Calculations on La2CrH6 (space group Fm-3m) with hybrid DFT (HSE06) yield a calculated least direct gap of 0.88 eV.

With hybrid DFT (HSE06), we obtain for BaSr2S3 (space group I4/mmm, no. 139) a calculated least direct gap of 3.39 eV.

With hybrid DFT (HSE06), we obtain for ErLuCl6 (space group Amm2, no. 38) (remark: 4f levels left out) a calculated least direct gap of 5.10 eV.

Calculations on HfBrCl (space group R3m, no. 160) with HSE06+D3 yield a calculated least direct gap of 2.20 eV and a density of 7.60 g/cm³.

With hybrid DFT (HSE06), we obtain for SrBr2 (strontium bromide) (space group Pnma, no. 62) a calculated least direct gap of 5.62 eV.

With hybrid DFT (HSE06), we obtain for ordered PbTe0.5S0.5 (space group R-3m, no. 166) a calculated least direct gap of 0.99 eV.

Calculations on Zn4SiTe6 (space group C222, no. 21) with hybrid DFT (HSE06) yield a calculated least direct gap of 1.99 eV.

With hybrid DFT (HSE06), we obtain for Pb2O(SO4) (monobasic lead sulfate) (space group C2/m, no. 12) a calculated least direct gap of 4.50 eV.

Experiment gives AlP (F-43m) a smallest direct gap of 3.62 eV (zincblende, 300 K, excitonic gap, photoluminescence). Calculations on B3 aluminum phosphide with hybrid DFT (HSE06) yield a calculated least direct gap of 4.20 eV.

With hybrid DFT (HSE06), we obtain for SmCuO2 (space group R-3m, no. 166) (remark: 4f levels left out) a calculated least direct gap of 3.89 eV.

Calculations on Sr3Sn4Te7 (space group R3, no. 146) with hybrid DFT (HSE06) yield a calculated least direct gap of 1.62 eV.

When HgGa2S4 (I-4) is measured, the smallest direct gap is 2.84 eV and the density is 5 g/cm³ (defect chalcopyrite). Calculations on HgGa2S4 (mercury thiogallate) (space group I-4, no. 82) with HSE06+D3 yield a calculated least direct gap of 2.78 eV, a density of 5.10 g/cm³ and an energy above competing phases of -36 meV/atom.

With hybrid DFT (HSE06), we obtain for zircon-type titanium orthosilicate a calculated least direct gap of 4.45 eV.

With DFT (r2SCAN), we obtain for Ba2YPaO6 (space group P2_1/c, no. 14) a calculated least direct gap of 3.90 eV.

Calculations on Tl2Zn3Ga4S12 (space group I-4, no. 82) with hybrid DFT (HSE06) yield a calculated least direct gap of 2.46 eV.

With hybrid DFT (HSE06), we obtain for Ca2MgS3 (space group P2/m, no. 10) a calculated least direct gap of 3.79 eV.

In experiments on ZrO2 (monoclinic, P21/c), the smallest direct gap is 5.3 eV (electron energy loss spectroscopy). With r²SCAN+rVV10, we obtain for rutile-type zirconia a calculated least direct gap of 4.12 eV.

Calculations on HfZrTe2O8 (space group P2_1, no. 4) with hybrid DFT (HSE06) yield a calculated least direct gap of 4.95 eV.

With HSE06+D3, we obtain for SrCdI3 (space group R-3) a calculated least direct gap of 2.39 eV, a density of 4.87 g/cm³ and an energy above competing phases of 127 meV/atom.

When Cs2O (R-3m) is measured, the smallest direct gap is 2.2 eV (powder, 4.2 K, optical absorption). With r²SCAN+rVV10, we obtain for anti-CdCl2-type cesium oxide a calculated least direct gap of 2.18 eV.

Calculations on Cs2CaMgCl6 (space group P-3m1, no. 164) with hybrid DFT (HSE06) yield a calculated least direct gap of 6.65 eV.

Calculations on Ge2N2S (space group Cmc21) with hybrid DFT (HSE06) yield a calculated least direct gap of 4.00 eV, a density of 4.31 g/cm³ and an energy above competing phases of 50 meV/atom.

Calculations on ZrPtGe (space group F-43m, no. 216) with hybrid DFT (HSE06) yield a calculated least direct gap of 2.47 eV.

Calculations on SiSeS (space group I2_12_12_1, no. 24) with hybrid DFT (HSE06) yield a calculated least direct gap of 3.49 eV.